First-principles data

NaCaAsO4 (Pnma), +1.5% biaxial strain in the (001) plane
functional: GGA-PBE
V/N: 15.1 A^3/atom
lab value: unstrained NaCaAsO4 (Pnma): volume 14.32 Å³/atom (173 K, diffraction)

Al2 Ga1 N3 (P3m1, trigonal)
functional: GGA-PBEsol
V/N: 10.8 A^3/atom

Ge2 O6 Ti1 Zr1 (Pmm2, orthorhombic)
functional: GGA-PBEsol
lattice parameter a: 3.862 Å
length of lattice vector b: 7.657 Å
unit-cell edge length c: 4.419 Å
density ρ: 4.833 g/cm^3
nearest-neighbor distance averaged over all atoms: 1.948 Å

Nb1 O12 Ti5 (C2/m, monoclinic), -2.4% biaxial strain in the (001) plane
functional: GFN1-xTB (tight binding)
V/N: 9.1 A^3/atom

wurtzite gallium(III) antimonide, -3% biaxial strain in the (10-10) plane, other dimensions held
functional: r²SCAN
energy relative to the unstrained structure: 23.97 meV/atom
average in-plane stress (tensile positive): -4.689 GPa

chromic bromide, isolated sheet
functional: LDA
maximum local spin moment: 2.764 Bohr magnetons

P2 S2 Se1, isolated sheet
functional: HSE
EA: 3.31 eV

Fe1 S4 Ti2 (C2/m, monoclinic), +2% biaxial strain in the (001) plane
functional: GGA-PBEsol
longest S–X distance (X = first-shell neighbor): 2.474 Å
strain along the (001) plane normal: -1.158 %

InAl5As2Sb4 (P3m1)
functional: HSE
theoretical VBM–CBM gap: 1.03 eV

Hf1 O6 Sn1 Sr2 (Fm-3m, cubic)
functional: optB88-vdW
hole effective mass (harmonic mean over directions): 1.226 m0

Al2 As1 Sb1 (P-4m2, tetragonal)
functional: revPBE
bulk modulus: 55 GPa

Ti2CS2 (I4/mmm)
functional: r²SCAN
remark: doubtful: it includes the strain energy of another functional's geometry
formation energy per atom: -0.93 eV atom⁻¹

Al1 Ga2 In2 P5 (R3m, rhombohedral)
functional: GGA-PBE
theoretical Eg^dir: 0.759 eV

antiperovskite Ca3PbO, -1% uniaxial strain along [110]
functional: PBEsol0
theoretical Eg^dir: 0.340 eV

BaSrRu2O6 (Fm-3m)
functional: rSCAN
remark: doubtful: it includes the strain energy of another functional's geometry
formation energy per atom: -2.04 eV atom⁻¹

nickel hexathiohypodiphosphate (C2/m, monoclinic), -0.5% biaxial strain in the (001) plane
functional: PBE+D3(BJ)
longest Ni–X distance (X = first-shell neighbor): 2.404 Å
strain along the (001) plane normal: 0.200 %

Ga6PNAs4 (Pmm2)
functional: GGA-PBEsol
density of states within about 0.4 eV of the Fermi energy: 0.037 states/eV per atom

Ga7 Te10 (R32, rhombohedral), at 6 GPa
functional: r²SCAN
hole effective mass (harmonic mean over directions): 1.211 m0

O3 Ti1 V1 (R-3, rhombohedral)
functional: GGA-PBE
theoretical VBM–CBM gap: 0.23 eV

MgZn5O6 (P-4m2), +1.5% uniaxial strain along [100]
functional: PET-OMAD-S (machine-learned potential)
energy relative to the unstrained structure: 0.900 meV/atom
tension-positive uniaxial stress: 1.625 GPa

H1 Ni1 Ta1 (Amm2, orthorhombic)
functional: r²SCAN
density of states within about 0.2 eV of the Fermi energy: 0.677 states/eV per atom
average electron speed at the Fermi level: 4.337 10⁵ m/s

Ga3 Y1 (Pm-3m, cubic)
functional: WC
remark: doubtful
average electron speed at the Fermi level: 7.641 10⁵ m/s

Ge1 Pb3 Sn2 (P3m1, trigonal)
functional: GGA-PBE
V/N: 37.7 A^3/atom

Co1 Fe1 (Cmmm, orthorhombic), +0.5% uniaxial strain along [001]
functional: SCAN
net magnetization: 2.33 μB/atom
lab value: unstrained Co1 Fe1 (ordered CsCl type, Pm-3m): saturation moment per atom 2.5 μB (298 K, atomically ordered, approximate value)

C1 O8 Sn3 (R3m, rhombohedral)
functional: HSEsol
theoretical VBM–CBM gap: 2.01 eV

Ca1 Cl2 H2 K2 (P4/mmm, tetragonal)
functional: r2SCAN+D3(BJ)
remark: doubtful: it includes the strain energy of another functional's geometry
formation energy per atom: -1.49 eV atom⁻¹

Cd1 Cl4 Mn1, isolated sheet
functional: GGA-PBE
EA: 4.22 eV

Au3 In1 Se2 (Pmma, orthorhombic)
functional: PBEsol+D3(BJ)
remark: doubtful: it includes the strain energy of another functional's geometry
formation energy per atom: 0.22 eV atom⁻¹

Ir1 Ru5 (P-6m2, hexagonal)
functional: GGA-PBEsol
density ρ: 14.37 g/cm^3
nearest-neighbor distance averaged over all atoms: 2.626 Å
lattice parameter a: 2.697 Å
unit-cell edge length c: 12.79 Å
average Ir-site bond length (12 nearest neighbors): 2.686 Å

In1 N3 Sc1 Y1 (Imm2, orthorhombic), on the lattice of YScGaN3
functional: WC
CBM effective mass: 0.35 m0

β-zinc pyrovanadate, +2% biaxial strain in the (010) plane
functional: GGA-PBEsol
longest Zn–X distance (X = first-shell neighbor): 2.336 Å
strain along the (010) plane normal: -2.432 %

Pb1 Se1 Sn1 Te1 (R3m, rhombohedral)
functional: GGA-PBEsol
lattice parameter a: 4.381 Å
unit-cell edge length c: 21.45 Å
density ρ: 7.443 g/cm^3
nearest-neighbor distance averaged over all atoms: 3.046 Å
distance from lead to the closest atom in its first coordination shell: 3.076 Å
longest Pb–X distance (X = first-shell neighbor): 3.193 Å